First-principles data

According to hybrid DFT (HSE06), K2SiF2Br2Cl2 in Fmmm has a computed bandgap energy of 5.2 eV.

According to TASK, the (110) surface of RhIr2Te6 in C2/m (7.9 Å film) has a computed bandgap energy of 0.0 eV.

According to hybrid DFT (HSE06), the (11-20) surface of CoPt2Ni3 in P3m1 (3.9 Å film) has a computed bandgap energy of 0.0 eV.

At the DFT (PBEsol) level, the (101) surface plane of tetragonal GdNbO4 (14.2 Å thick layer) shows a computed bandgap energy of 2.9 eV. As measured, GdNbO4 (C2/c) has an optical gap of 4.93 eV (from a fit that allows for excitons, at an unstated temperature, by diffuse reflectance, on a powder).